Relaxed structures from a DFT study of Ge on Se's site in Sb2Se3 (Pnma)

They can include metastable forms and reference structures, such as a clean host or a free molecule. Learned potentials proposed many of the starting structures, and made any amorphous part.

A periodic cell (GeSb48Se71), relaxed in r2SCAN+rVV10:
120
Lattice="0 11.9659 11.609 0 11.9659 -11.609 -12.0115 0 11.609" pbc="T T T"
Se -0.672 10.973 -7.328
Se -0.654 14.958 -7.342
Sb -1.786 12.958 -5.456
Sb -1.741 8.993 -5.374
Sb -6.338 10.917 -3.828
Se -2.54 6.973 -3.565
Se -2.531 10.98 -3.585
Se -2.547 14.945 -3.588
Se -8.532 10.91 -2.265
Sb -0.378 2.986 -2.016
Sb -0.352 6.978 -2.041
Sb -0.347 10.97 -2.015
Sb -0.401 14.947 -1.99
Sb -0.368 18.93 -1.991
Se -5.351 8.946 -1.491
Se -5.371 12.938 -1.529
Se -5.368 16.9 -1.51
Se -1.52 8.986 -0.659
Se -1.529 4.992 -0.642
Se -1.558 12.952 -0.634
Se -1.566 16.933 -0.631
Se -1.546 20.922 -0.639
Sb -7.757 8.927 -0.495
Sb -7.745 12.923 -0.476
Sb -4.204 6.88 0.43
Sb -4.242 10.922 0.382
Sb -4.293 15.032 0.425
Sb -4.25 19.003 0.37
Se -10.47 10.956 0.618
Se -6.617 10.961 1.478
Se -6.666 14.923 1.508
Se -6.563 7.004 1.571
Sb -11.65 12.953 1.966
Se -3.422 9.006 2.239
Se -3.481 12.963 2.232
Se -3.491 20.886 2.249
Se -3.434 4.967 2.261
Se -3.573 16.96 2.267
Se -9.472 8.972 3.545
Se -9.484 16.947 3.546
Se -9.476 12.962 3.566
Sb -5.705 12.956 3.56
Sb -5.638 4.942 3.741
Sb -5.617 8.889 3.689
Sb -5.67 20.922 3.807
Sb -5.705 16.919 3.905
Se -0.646 6.981 4.29
Se -0.64 10.95 4.301
Se -0.652 14.948 4.287
Se -0.646 18.945 4.29
Se -4.463 10.988 5.084
Se -4.495 2.948 5.169
Se -4.463 6.969 5.163
Se -4.633 14.892 5.201
Se -4.491 18.903 5.214
Se -4.497 22.87 5.178
Sb -10.27 6.992 5.326
Sb -10.276 18.934 5.345
Sb -10.265 11.039 5.379
Sb -10.29 14.961 5.367
Sb -1.762 4.976 6.224
Sb -1.742 8.952 6.228
Sb -1.748 12.942 6.238
Sb -1.764 16.947 6.241
Se -7.549 0.938 6.428
Se -7.553 4.944 6.402
Se -7.56 8.885 6.382
Se -7.6 16.895 6.456
Se -7.551 20.873 6.451
Ge -7.952 12.668 6.834
Se -11.42 12.968 7.228
Se -11.391 4.975 7.291
Se -11.378 8.976 7.306
Sb -6.05 10.842 7.318
Se -11.385 16.944 7.274
Sb -6.337 2.937 7.727
Sb -6.319 6.927 7.659
Sb -6.417 14.832 7.763
Sb -6.363 18.87 7.758
Se -2.533 6.962 8.041
Se -2.524 10.966 8.045
Se -2.553 14.943 8.04
Se -8.588 11.415 8.98
Se -8.548 2.934 9.284
Se -8.491 6.949 9.319
Se -8.528 15.069 9.436
Se -8.526 18.898 9.384
Sb -0.359 10.955 9.608
Se -5.292 8.952 10.151
Se -5.338 12.966 10.156
Se -5.328 16.951 10.229
Sb -7.813 4.935 11.003
Sb -7.806 12.96 11.006
Se -1.532 12.951 10.979
Sb -7.624 8.84 11.258
Sb -7.72 16.95 11.257
Sb -4.26 14.877 12.032
Sb -4.265 10.963 12.056
Se -10.47 2.985 12.224
Se -10.454 6.985 12.203
Se -10.444 10.972 12.19
Se -10.493 14.959 12.232
Se -10.501 18.933 12.23
Se -6.71 6.993 12.984
Se -6.639 10.92 13.127
Se -6.606 14.947 13.178
Sb -11.638 4.991 13.572
Sb -11.626 8.984 13.553
Sb -11.64 12.946 13.564
Sb -11.683 16.947 13.6
Sb -11.646 20.938 13.617
Se -3.466 12.916 13.886
Se -9.496 16.945 15.145
Se -9.475 8.975 15.152
Se -9.479 12.948 15.153
Sb -5.661 12.928 15.39
Sb -10.288 14.946 16.948
Sb -10.273 10.961 16.962
Se -11.376 8.958 18.909
Se -11.378 12.957 18.902

A periodic cell (GeSb48Se71, charge +2), relaxed in r2SCAN+rVV10:
120
Lattice="0 11.9659 11.609 0 11.9659 -11.609 -12.0115 0 11.609" pbc="T T T"
Sb -0.033 12.954 -10.134
Se -0.511 11.02 -7.25
Se -0.48 14.896 -7.242
Sb -1.74 9.014 -5.363
Sb -1.662 12.951 -5.377
Sb -6.335 10.987 -3.876
Se -2.542 7.03 -3.558
Se -2.507 10.979 -3.555
Se -2.466 14.969 -3.565
Se -8.531 10.986 -2.314
Sb -0.321 3.093 -2.219
Sb -0.375 6.988 -1.959
Sb -0.333 10.956 -1.989
Sb -0.276 14.982 -2.006
Sb -0.362 18.976 -1.972
Se -5.332 12.989 -1.57
Se -5.351 9 -1.513
Se -1.507 4.962 -0.654
Se -1.479 12.991 -0.678
Se -1.525 20.966 -0.668
Sb -7.769 8.996 -0.6
Se -1.554 8.993 -0.595
Se -1.519 16.963 -0.64
Sb -7.72 13.051 -0.533
Sb -4.24 15.103 0.205
Sb -4.272 6.956 0.443
Sb -4.172 10.996 0.425
Sb -4.231 19.053 0.447
Se -10.408 11.052 0.744
Se -6.615 15.079 1.303
Se -6.563 11.063 1.497
Se -6.609 7.074 1.633
Se -3.31 13.056 2.094
Se -3.461 4.976 2.234
Se -3.485 17.015 2.164
Se -3.466 21 2.212
Se -3.466 9.13 2.345
Sb -5.612 13.21 3.286
Se -9.49 8.956 3.569
Sb -5.767 8.961 3.586
Se -9.466 16.975 3.566
Sb -5.636 4.987 3.801
Sb -5.637 17.108 3.754
Sb -5.625 21.026 3.777
Se -0.676 10.987 4.242
Se -0.644 6.991 4.271
Se -8.62 12.902 4.283
Se -0.684 14.996 4.286
Se -0.661 18.945 4.291
Se -4.45 15.134 5.036
Se -4.539 7.014 5.113
Se -4.422 2.984 5.18
Sb -10.237 19.002 5.242
Se -4.452 19.037 5.152
Se -4.432 22.988 5.156
Sb -10.257 6.959 5.261
Se -5.038 11.549 5.291
Sb -10.237 10.838 5.571
Sb -10.214 15.118 5.589
Sb -1.804 12.978 6.143
Sb -1.733 4.934 6.216
Sb -1.788 8.897 6.196
Ge -7.142 12.67 6.21
Sb -1.772 17.005 6.223
Se -7.524 17.028 6.348
Se -7.542 1.002 6.396
Se -7.555 4.95 6.37
Se -7.638 8.874 6.411
Se -7.532 20.975 6.376
Se -11.377 8.912 7.329
Se -11.357 17.015 7.299
Se -11.421 4.981 7.356
Se -11.31 12.966 7.381
Sb -6.168 15.001 7.377
Sb -6.324 2.987 7.73
Sb -6.373 6.927 7.683
Sb -6.318 19.016 7.715
Se -2.528 6.942 8.013
Sb -6.602 10.73 7.975
Se -2.593 10.98 7.99
Se -2.56 14.952 8.024
Se -8.411 14.971 9.203
Se -8.542 3.014 9.281
Se -8.544 7.011 9.305
Se -8.528 18.98 9.271
Sb -0.367 10.899 9.378
Se -8.71 10.973 9.444
Se -5.374 5.043 10.025
Se -5.427 8.977 10.133
Se -5.377 12.978 10.072
Se -5.299 17.081 10.175
Se -1.551 12.956 10.857
Sb -7.795 5.063 11.022
Sb -7.759 16.874 10.997
Sb -7.752 13.033 11.136
Sb -7.773 8.953 11.277
Sb -4.317 11.035 11.928
Sb -4.267 14.969 12.023
Se -10.494 6.948 12.242
Se -10.454 14.989 12.204
Se -10.477 19.003 12.219
Se -10.494 10.985 12.251
Se -10.403 2.894 12.366
Se -6.68 11.011 13.049
Se -6.667 14.994 13.042
Se -6.649 7.02 13.066
Sb -11.71 8.973 13.547
Sb -11.693 12.997 13.537
Sb -11.679 16.986 13.518
Sb -11.65 4.933 13.613
Sb -11.664 20.991 13.59
Se -3.516 12.98 13.808
Se -9.492 9.012 15.095
Se -9.507 13 15.126
Se -9.487 16.946 15.1
Sb -5.644 13.003 15.439
Sb -10.304 11.008 16.895
Sb -10.297 14.974 16.901
Se -11.432 9.005 18.886
Se -11.447 12.969 18.857

A periodic cell (GeSb48Se71, charge +4), relaxed in r2SCAN+rVV10:
120
Lattice="0 11.9659 11.609 0 11.9659 -11.609 -12.0115 0 11.609" pbc="T T T"
Se -0.598 10.989 -7.311
Se -0.602 14.934 -7.312
Sb -1.701 8.959 -5.358
Sb -1.754 12.969 -5.405
Sb -6.313 10.996 -3.844
Se -2.514 6.981 -3.57
Se -2.496 10.986 -3.576
Se -2.5 14.94 -3.575
Se -8.516 11.031 -2.314
Sb -0.376 2.981 -2.01
Sb -0.354 6.977 -2.003
Sb -0.352 14.981 -1.951
Sb -0.352 18.943 -2.005
Sb -0.351 10.934 -1.946
Se -5.343 8.994 -1.522
Se -5.329 12.961 -1.467
Se -5.345 16.924 -1.512
Se -1.509 4.983 -0.619
Se -1.556 8.913 -0.6
Se -1.52 12.96 -0.619
Se -1.553 17.004 -0.606
Se -1.511 20.938 -0.622
Sb -7.768 9.075 -0.549
Sb -7.737 12.953 -0.414
Sb -4.258 10.975 0.344
Sb -4.253 14.962 0.36
Sb -4.153 7.044 0.534
Sb -4.171 18.874 0.519
Se -10.44 10.962 0.575
Se -6.674 6.937 1.366
Se -6.614 10.953 1.473
Se -6.619 14.966 1.471
Sb -11.58 12.963 1.954
Se -3.452 12.959 2.194
Se -3.447 4.977 2.259
Se -3.522 8.928 2.267
Se -3.534 17.003 2.263
Se -3.455 20.942 2.258
Se -9.434 8.963 3.535
Se -9.386 12.964 3.518
Se -9.437 16.959 3.534
Sb -5.639 12.969 3.598
Sb -5.612 4.967 3.852
Sb -5.709 8.972 3.936
Sb -5.615 20.965 3.858
Sb -5.722 16.952 3.955
Se -0.625 6.97 4.299
Se -0.657 10.973 4.277
Se -0.656 14.951 4.276
Se -0.623 18.952 4.297
Se -4.418 2.944 5.147
Se -4.536 10.981 5.125
Se -4.529 14.946 5.126
Se -4.416 22.982 5.149
Se -4.443 6.949 5.189
Sb -10.205 10.878 5.231
Sb -10.208 15.048 5.228
Se -4.441 18.971 5.186
Sb -10.285 6.922 5.402
Sb -10.287 19.002 5.405
Sb -1.707 5.005 6.25
Sb -1.744 8.975 6.207
Sb -1.756 12.964 6.21
Sb -1.741 16.954 6.209
Se -7.522 0.993 6.378
Se -7.525 4.897 6.377
Se -7.521 21.02 6.382
Se -7.453 8.884 6.471
Se -7.446 17.029 6.466
Se -11.369 4.974 7.269
Se -11.332 8.979 7.287
Se -11.337 16.942 7.286
Ge -8.887 12.974 7.51
Se -11.401 12.946 7.563
Sb -6.314 2.952 7.749
Sb -6.298 6.831 7.742
Sb -6.297 19.081 7.745
Se -2.514 6.978 8.04
Sb -6.29 10.715 8.045
Se -2.549 10.955 8.028
Se -2.545 14.971 8.03
Sb -6.283 15.195 8.057
Se -8.637 11.081 9.21
Se -8.635 14.856 9.22
Se -8.507 2.918 9.298
Se -8.512 6.881 9.306
Se -8.512 19.028 9.306
Sb -0.381 10.971 9.598
Se -5.425 9.024 9.899
Se -5.417 16.892 9.905
Se -5.351 12.965 10.146
Se -1.526 12.962 10.993
Sb -7.772 4.868 11.065
Sb -7.734 8.724 11.201
Sb -7.726 17.183 11.208
Sb -7.661 12.958 11.363
Sb -4.202 11 12.084
Sb -4.2 14.907 12.072
Se -10.438 2.998 12.188
Se -10.426 6.997 12.224
Se -10.455 10.957 12.215
Se -10.452 14.967 12.21
Se -10.424 18.929 12.219
Se -6.682 7.019 12.977
Se -6.649 10.944 13.042
Se -6.644 14.977 13.039
Sb -11.625 4.99 13.522
Sb -11.618 20.938 13.526
Sb -11.641 8.984 13.595
Sb -11.638 12.967 13.554
Sb -11.639 16.945 13.589
Se -3.499 12.957 13.851
Se -9.466 12.961 15.125
Se -9.475 8.983 15.162
Se -9.474 16.941 15.157
Sb -5.724 12.963 15.481
Sb -10.281 10.989 16.934
Sb -10.279 14.936 16.93
Se -11.372 8.985 18.879
Se -11.402 12.965 18.886

A periodic cell (GeSb48Se71, charge -1, atomic moments summing to 0.5 μB), relaxed in r2SCAN+rVV10:
120
Lattice="0 11.9659 11.609 0 11.9659 -11.609 -12.0115 0 11.609" pbc="T T T"
Se -0.643 10.973 -7.318
Se -0.643 14.95 -7.315
Sb -1.738 8.991 -5.371
Sb -1.742 12.964 -5.41
Sb -6.374 10.966 -3.793
Se -2.534 6.994 -3.557
Se -2.52 10.979 -3.566
Se -2.52 14.944 -3.567
Se -8.55 10.958 -2.233
Sb -0.369 2.995 -2
Sb -0.362 6.985 -1.992
Sb -0.363 10.962 -1.976
Sb -0.36 14.953 -1.982
Sb -0.363 18.933 -1.996
Se -5.378 8.979 -1.481
Se -5.386 12.966 -1.481
Se -5.381 16.954 -1.486
Se -1.55 4.997 -0.64
Se -1.548 8.982 -0.63
Se -1.547 12.961 -0.622
Se -1.545 16.937 -0.634
Se -1.552 20.926 -0.64
Sb -7.749 8.961 -0.425
Sb -7.765 12.964 -0.435
Sb -4.279 6.953 0.425
Sb -4.279 18.992 0.416
Sb -4.266 10.981 0.497
Sb -4.266 14.965 0.494
Se -10.517 10.976 0.621
Se -6.644 6.993 1.53
Se -6.666 10.981 1.528
Se -6.666 14.956 1.525
Sb -11.728 12.968 1.978
Se -3.476 5.003 2.26
Se -3.474 8.997 2.277
Se -3.492 12.971 2.271
Se -3.474 16.946 2.271
Se -3.48 20.935 2.254
Se -9.481 8.973 3.533
Se -9.529 12.961 3.514
Se -9.476 16.951 3.538
Sb -5.64 4.993 3.81
Sb -5.654 8.966 3.797
Sb -5.65 16.983 3.796
Sb -5.643 20.952 3.807
Sb -5.75 12.975 3.869
Se -0.641 6.971 4.303
Se -0.647 10.964 4.313
Se -0.648 14.96 4.313
Se -0.643 18.951 4.3
Se -4.484 2.997 5.198
Se -4.476 6.989 5.192
Se -4.496 10.989 5.175
Se -4.493 14.954 5.172
Se -4.474 18.953 5.189
Se -4.485 22.936 5.196
Sb -10.269 7 5.351
Sb -10.236 11.001 5.36
Sb -10.232 14.906 5.366
Sb -10.267 18.921 5.353
Sb -1.736 4.966 6.235
Sb -1.754 16.964 6.247
Sb -1.754 8.961 6.252
Ge -7.683 12.97 6.261
Sb -1.758 12.964 6.252
Se -7.553 4.991 6.449
Se -7.576 8.95 6.408
Se -7.569 16.983 6.408
Se -7.554 20.937 6.449
Se -7.551 0.998 6.451
Se -11.38 4.996 7.299
Se -11.365 8.986 7.29
Se -11.353 12.96 7.259
Se -11.366 16.939 7.294
Sb -6.379 11.003 7.634
Sb -6.368 14.927 7.636
Sb -6.371 2.991 7.815
Sb -6.375 6.992 7.773
Sb -6.373 18.935 7.774
Se -2.546 10.96 8.047
Se -2.543 14.966 8.047
Se -2.536 6.965 8.052
Se -8.511 10.993 9.332
Se -8.504 14.941 9.33
Se -8.548 3.003 9.374
Se -8.533 6.997 9.37
Se -8.53 18.933 9.372
Sb -0.372 10.959 9.61
Se -5.336 12.97 10.142
Se -5.34 8.96 10.178
Se -5.339 16.979 10.182
Se -1.564 12.964 10.948
Sb -7.745 12.964 11.119
Sb -7.752 5 11.182
Sb -7.743 8.999 11.162
Sb -7.743 16.925 11.162
Sb -4.274 10.994 12.038
Sb -4.274 14.952 12.041
Se -10.514 2.988 12.229
Se -10.488 6.987 12.235
Se -10.482 10.97 12.24
Se -10.482 14.956 12.237
Se -10.488 18.942 12.234
Se -6.644 6.977 13.13
Se -6.641 10.973 13.123
Se -6.64 14.963 13.128
Sb -11.657 4.989 13.607
Sb -11.659 8.977 13.603
Sb -11.666 12.966 13.595
Sb -11.66 16.954 13.598
Sb -11.665 20.943 13.601
Se -3.481 12.97 13.872
Se -9.485 8.976 15.164
Se -9.491 12.962 15.168
Se -9.487 16.948 15.162
Sb -5.647 12.971 15.422
Sb -10.276 10.964 16.972
Sb -10.277 14.958 16.972
Se -11.381 8.965 18.911
Se -11.382 12.963 18.914

A periodic cell (GeSb48Se71, charge +3, atomic moments summing to 0.5 μB), relaxed in r2SCAN+rVV10:
120
Lattice="0 11.9659 11.609 0 11.9659 -11.609 -12.0115 0 11.609" pbc="T T T"
Se -0.608 10.986 -7.315
Se -0.616 14.964 -7.32
Sb -1.711 8.967 -5.367
Sb -1.81 12.973 -5.373
Sb -6.316 11.003 -3.835
Se -2.521 7.005 -3.553
Se -2.532 10.986 -3.566
Se -2.533 14.964 -3.57
Se -8.506 11.039 -2.291
Sb -0.386 3 -1.986
Sb -0.353 6.991 -1.996
Sb -0.365 10.98 -1.992
Sb -0.369 14.966 -1.992
Sb -0.354 18.954 -1.995
Se -5.345 9.021 -1.511
Se -5.348 16.927 -1.508
Se -5.33 12.974 -1.447
Se -1.519 5.011 -0.602
Se -1.53 8.981 -0.623
Se -1.541 12.974 -0.625
Se -1.531 16.969 -0.62
Se -1.52 20.934 -0.599
Sb -7.766 9.089 -0.53
Sb -7.725 12.972 -0.384
Sb -4.252 10.974 0.389
Sb -4.259 14.988 0.378
Sb -4.181 7.056 0.53
Sb -4.182 18.905 0.544
Se -10.438 10.969 0.613
Se -6.678 6.976 1.402
Se -6.62 10.98 1.496
Se -6.623 14.975 1.496
Sb -11.577 12.978 1.991
Se -3.466 12.974 2.219
Se -3.49 5.012 2.278
Se -3.528 8.948 2.285
Se -3.533 17.007 2.284
Se -3.487 20.946 2.285
Se -9.436 8.965 3.572
Se -9.399 12.977 3.573
Sb -5.645 12.987 3.63
Se -9.438 16.99 3.568
Sb -5.669 4.992 3.896
Sb -5.672 20.964 3.897
Sb -5.712 8.997 3.979
Sb -5.72 16.962 3.984
Se -0.628 6.995 4.312
Se -0.667 10.985 4.309
Se -0.671 14.965 4.309
Se -0.628 18.955 4.317
Se -4.444 2.986 5.156
Se -4.449 6.964 5.206
Se -4.532 11.008 5.162
Se -4.523 14.955 5.157
Se -4.453 18.987 5.209
Se -4.445 22.966 5.158
Sb -10.241 10.941 5.319
Sb -10.248 15.018 5.313
Sb -10.27 6.954 5.388
Sb -10.272 18.997 5.388
Sb -1.712 5.016 6.238
Sb -1.739 8.99 6.235
Sb -1.762 12.973 6.233
Sb -1.743 16.96 6.238
Se -7.525 1.004 6.392
Se -7.522 4.931 6.405
Se -7.52 21.009 6.413
Se -7.436 8.93 6.492
Se -7.44 17.012 6.494
Se -11.379 4.985 7.307
Se -11.349 8.99 7.3
Se -11.355 12.979 7.307
Se -11.35 16.963 7.297
Ge -8.649 13 7.598
Sb -6.315 2.968 7.77
Sb -6.294 6.881 7.773
Sb -6.293 19.052 7.785
Se -2.518 6.98 8.052
Sb -6.266 10.809 8.076
Se -2.552 10.969 8.053
Se -2.554 14.978 8.055
Sb -6.283 15.109 8.068
Se -8.508 2.94 9.314
Se -8.507 6.908 9.33
Se -8.605 11.094 9.258
Se -8.612 14.882 9.286
Se -8.507 19.036 9.332
Sb -0.387 10.974 9.629
Se -5.388 9.013 9.975
Se -5.39 16.934 9.985
Se -5.369 12.977 10.171
Se -1.525 12.972 11.026
Sb -7.774 4.887 11.073
Sb -7.703 8.745 11.238
Sb -7.699 17.208 11.247
Sb -7.668 12.982 11.412
Sb -4.194 11.013 12.121
Sb -4.195 14.953 12.114
Se -10.437 3.015 12.22
Se -10.431 7.025 12.226
Se -10.456 10.988 12.219
Se -10.458 14.965 12.221
Se -10.431 18.928 12.227
Se -6.686 7.017 13.005
Se -6.645 10.959 13.073
Se -6.645 14.993 13.074
Sb -11.602 5.007 13.583
Sb -11.638 9.004 13.581
Sb -11.652 12.977 13.556
Sb -11.638 16.953 13.582
Sb -11.6 20.947 13.591
Se -3.481 12.98 13.89
Se -9.491 12.975 15.149
Se -9.479 9.007 15.167
Se -9.48 16.942 15.168
Sb -5.715 12.978 15.488
Sb -10.291 10.994 16.957
Sb -10.296 14.953 16.959
Se -11.376 8.998 18.913
Se -11.409 12.973 18.915

A periodic cell (GeSb24Se35), relaxed in r2SCAN+rVV10:
60
Lattice="0 0 -11.609 0 -11.9659 0 -12.0115 0 0" pbc="T T T"
Sb -4.223 -8.91 -11.224
Sb -4.283 -4.96 -11.095
Sb -4.276 -1.031 -11.142
Se -10.466 -9.007 -11.004
Se -10.489 -5.019 -10.983
Se -10.529 -1.046 -10.973
Se -6.615 -8.91 -10.172
Se -6.663 -0.978 -10.054
Se -6.679 -5.005 -10.012
Sb -11.663 -7.02 -9.653
Sb -11.679 -11 -9.612
Sb -11.715 -3.017 -9.62
Se -3.42 -10.967 -9.401
Se -3.437 -6.984 -9.322
Se -3.516 -2.912 -9.199
Se -9.497 -10.964 -8.096
Sb -5.698 -10.734 -8.104
Se -9.508 -6.991 -8.062
Se -9.521 -3.004 -8.075
Sb -5.623 -6.907 -7.775
Sb -5.787 -2.934 -7.809
Se -0.609 -8.975 -7.285
Se -0.643 -4.984 -7.299
Se -0.606 -0.985 -7.344
Se -4.432 -8.922 -6.504
Se -4.522 -4.91 -6.392
Sb -10.237 -8.949 -6.251
Sb -10.22 -0.986 -6.294
Se -4.952 -0.65 -6.295
Sb -10.273 -4.982 -6.236
Ge -7.193 -11.397 -5.481
Sb -1.731 -10.951 -5.353
Sb -1.735 -6.967 -5.391
Sb -1.754 -2.994 -5.383
Se -7.514 -7.124 -5.211
Se -7.612 -3.149 -5.136
Se -11.38 -2.978 -4.355
Se -11.364 -10.983 -4.293
Se -11.356 -6.981 -4.341
Sb -6.18 -9.175 -4.025
Sb -6.345 -5.121 -3.929
Se -2.471 -8.96 -3.573
Se -2.498 -4.967 -3.578
Sb -6.483 -1.217 -3.634
Se -2.542 -0.992 -3.572
Se -8.427 -9.06 -2.39
Se -8.53 -5.018 -2.27
Se -8.645 -1.032 -2.161
Sb -0.302 -8.946 -1.987
Sb -0.349 -4.937 -1.97
Sb -0.392 -0.966 -1.995
Se -5.329 -11.01 -1.466
Se -5.277 -6.908 -1.432
Se -5.369 -3.08 -1.352
Se -1.543 -10.91 -0.662
Se -1.534 -6.94 -0.651
Sb -7.737 -7.023 -0.585
Se -1.581 -2.966 -0.623
Sb -7.743 -10.939 -0.491
Sb -7.772 -3.078 -0.37

A periodic cell (GeSb48Se71, charge +2), relaxed in r2SCAN+rVV10:
120
Lattice="0 11.9659 11.609 0 11.9659 -11.609 -12.0115 0 11.609" pbc="T T T"
Sb -0.029 12.965 -10.094
Se -0.602 11.003 -7.221
Se -0.543 14.907 -7.239
Sb -1.788 12.974 -5.401
Sb -1.797 8.983 -5.321
Sb -6.329 11.001 -3.848
Se -2.544 14.999 -3.564
Se -2.553 6.967 -3.528
Se -2.556 10.969 -3.545
Se -8.522 10.998 -2.273
Sb -0.303 3.075 -2.163
Sb -0.373 6.958 -1.958
Sb -0.332 10.969 -2.032
Sb -0.368 14.974 -2.003
Sb -0.373 18.958 -1.936
Se -5.337 9.019 -1.497
Se -5.324 13.008 -1.516
Se -5.369 16.953 -1.517
Se -1.508 12.969 -0.659
Se -1.494 4.928 -0.62
Se -1.518 8.974 -0.611
Se -1.557 16.967 -0.592
Se -1.504 20.985 -0.649
Sb -7.743 9.001 -0.515
Sb -7.711 12.982 -0.488
Sb -4.187 6.974 0.421
Sb -4.205 11.019 0.37
Sb -4.243 15.076 0.424
Sb -4.246 19.025 0.381
Se -10.403 11.059 0.805
Se -6.56 7.056 1.543
Se -6.563 11.032 1.507
Se -6.616 14.979 1.528
Se -3.455 4.964 2.208
Se -3.411 9.032 2.215
Se -3.352 13.03 2.185
Se -3.492 20.972 2.211
Se -3.551 17.043 2.263
Sb -5.646 13.05 3.466
Sb -5.617 8.903 3.638
Se -9.503 8.982 3.614
Se -9.467 16.933 3.61
Sb -5.627 4.98 3.752
Sb -5.664 21 3.799
Sb -5.676 16.995 3.922
Se -0.624 7.005 4.277
Se -0.622 10.955 4.278
Se -0.643 14.963 4.283
Se -0.65 18.935 4.304
Se -8.512 12.816 4.744
Se -4.382 10.989 4.998
Se -4.454 6.964 5.122
Se -4.462 2.993 5.156
Se -4.592 14.979 5.206
Se -4.469 19.012 5.2
Se -4.472 22.955 5.152
Sb -10.244 6.917 5.255
Sb -10.224 18.989 5.264
Sb -10.297 15.125 5.635
Sb -10.35 10.788 5.655
Sb -1.703 12.954 6.142
Sb -1.769 4.984 6.231
Sb -1.712 8.954 6.218
Sb -1.766 16.965 6.236
Se -7.539 1.006 6.398
Se -7.54 4.975 6.384
Se -7.519 8.923 6.369
Se -7.565 17.031 6.434
Se -7.54 20.989 6.421
Ge -7.468 12.715 6.94
Sb -5.776 10.692 7.226
Se -11.406 4.95 7.334
Se -11.393 17.037 7.323
Se -11.44 8.86 7.399
Se -11.467 12.965 7.378
Sb -6.321 2.99 7.707
Sb -6.343 6.942 7.709
Sb -6.313 15.052 7.789
Sb -6.351 19.013 7.772
Se -2.518 6.969 8.042
Se -2.455 10.993 8.036
Se -2.513 14.92 8.028
Se -8.711 11.599 8.759
Se -8.533 2.962 9.281
Se -8.519 6.978 9.315
Se -8.524 15.186 9.355
Se -8.526 19.011 9.369
Sb -0.253 10.883 9.459
Se -5.372 12.999 10.001
Se -5.335 8.991 10.137
Se -5.342 17.051 10.175
Se -1.515 12.941 10.877
Sb -7.822 13.05 10.871
Sb -7.812 4.985 10.982
Sb -7.714 17.008 11.245
Sb -7.62 8.891 11.321
Sb -4.291 10.998 12.015
Sb -4.292 14.956 11.962
Se -10.459 6.92 12.242
Se -10.414 10.975 12.167
Se -10.462 14.985 12.211
Se -10.499 19.006 12.259
Se -10.399 2.892 12.407
Se -6.708 7.022 13.012
Se -6.666 14.956 13.042
Se -6.666 10.994 13.076
Sb -11.638 8.977 13.492
Sb -11.635 12.957 13.501
Sb -11.697 16.974 13.543
Sb -11.642 4.941 13.655
Sb -11.673 20.993 13.66
Se -3.506 12.991 13.82
Se -9.454 8.992 15.1
Se -9.469 12.968 15.121
Se -9.479 16.951 15.095
Sb -5.652 12.983 15.395
Sb -10.238 10.985 16.909
Sb -10.26 14.936 16.916
Se -11.36 8.989 18.937
Se -11.351 12.971 18.858

A periodic cell (GeSb24Se35, charge +2), relaxed in r2SCAN+rVV10 with forces of up to 0.11 eV/Å left:
60
Lattice="0 0 -11.609 0 -11.9659 0 -12.0115 0 0" pbc="T T T"
Sb -4.165 -8.933 -11.189
Sb -4.092 -5.101 -11.131
Sb -4.153 -1.075 -11.103
Se -10.405 -8.999 -10.999
Se -10.398 -5.021 -10.993
Se -10.371 -1.037 -11.029
Se -6.675 -4.948 -10.285
Se -6.607 -8.999 -10.187
Se -6.613 -1.042 -10.163
Sb -11.548 -11.004 -9.676
Sb -11.62 -7.015 -9.641
Sb -11.561 -3.006 -9.645
Se -3.438 -10.997 -9.357
Se -3.529 -6.996 -9.325
Se -3.499 -3.025 -9.294
Se -9.429 -10.977 -8.005
Sb -5.657 -10.964 -7.983
Se -9.497 -6.995 -8.021
Se -9.445 -2.985 -8.004
Sb -5.803 -6.984 -7.574
Sb -5.704 -2.964 -7.64
Se -0.675 -8.983 -7.33
Se -0.599 -4.977 -7.289
Se -0.637 -0.978 -7.289
Se -4.518 -8.999 -6.485
Se -4.428 -5.014 -6.448
Se -4.611 -0.908 -6.412
Sb -10.316 -8.985 -6.261
Sb -10.244 -4.999 -6.21
Sb -10.274 -1.003 -6.231
Sb -1.842 -10.956 -5.431
Sb -1.734 -6.946 -5.381
Sb -1.728 -2.98 -5.4
Se -7.466 -7.133 -5.192
Se -7.355 -3.085 -5.1
Se -11.472 -10.956 -4.35
Se -11.376 -6.988 -4.31
Se -11.379 -2.981 -4.311
Ge -8.523 -10.793 -4.166
Sb -6.25 -5.148 -3.865
Sb -6.205 -9.19 -3.784
Se -2.537 -8.956 -3.579
Se -2.479 -4.969 -3.56
Se -2.539 -0.995 -3.58
Sb -6.066 -1.2 -3.537
Se -8.471 -0.814 -2.513
Se -8.511 -9.028 -2.349
Se -8.45 -5.059 -2.283
Sb -0.382 -8.96 -2.027
Sb -0.321 -4.946 -2.005
Sb -0.378 -0.972 -1.99
Se -5.268 -3.032 -1.61
Se -5.305 -11 -1.514
Se -5.217 -6.97 -1.449
Se -1.516 -10.938 -0.601
Se -1.497 -6.924 -0.615
Se -1.504 -2.963 -0.604
Sb -7.624 -3.135 -0.461
Sb -7.651 -10.968 -0.359
Sb -7.607 -6.896 -0.396
